r2SCAN+SOC gives Cu₃Zn (P4/mmm, tetragonal) a volume of 11.9 Å³ per atom.
r2SCAN+D3(BJ)-ATM gives Cs2TeCl4I2 (I4/mmm) (at 4.5 GPa) a volume of 30.5 Å³ per atom.
PET-OMAD-S (machine-learned potential) gives ScAu₄Zn₃ (P4/mmm, tetragonal) a volume of 16.2 Å³ per atom.
r2SCAN predicts that ordered Si₀.₃₇₅Ge₀.₆₂₅ (Pmm2, orthorhombic) has a volume of 21.7 Å³ per atom.
r2SCAN gives Ba₂Y₂O₅ (C2/m, monoclinic) (uniaxial strain ε = -3% along [100]) a volume of 17.2 Å³ per atom.
HSE06 gives SbB₃P₂As₂ (P3m1, trigonal) a volume of 15.6 Å³ per atom.
r2SCAN+rVV10 gives Mg₃V₂O₈ (Cmce, orthorhombic) ((100) plane strained biaxially by +0.5%) a volume of 11.0 Å³ per atom.
optB88-vdW gives TiRuCu (I4mm, tetragonal) a volume of 14.0 Å³ per atom.
HSE12 gives InAl₄N₃As₂ (R3m, rhombohedral) a volume of 15.7 Å³ per atom.
HSE06 predicts that Ni₅Pb (R32, rhombohedral) (remark: doubtful) has a volume of 13.2 Å³ per atom.
PET-OMAD-S (machine-learned potential) predicts that Pd₃MgIn₂ (P-3m1, trigonal) has a volume of 16.6 Å³ per atom.
r2SCAN+rVV10 gives TiWSSe₃ (P3m1, trigonal) a volume of 20.5 Å³ per atom.
TPSS gives TiRuAuPt (Pmmm, orthorhombic) a volume of 15.1 Å³ per atom.
Experimentally, AuCaBi (F-43m) has a volume of 26.80 Å³/atom (diffraction). rev-vdW-DF2 predicts that half-Heusler AuCaBi has a volume of 27.9 Å³ per atom.
PBEsol predicts that Ti₆Co₄CuAg (I4/mmm, tetragonal) has a volume of 13.6 Å³ per atom.
As measured, AgGaS2 (I-42d) has a volume of 21.30 Å³/atom (diffraction). WC predicts that chalcopyrite AgGaS2 (I-42d) has a volume of 21.3 Å³ per atom.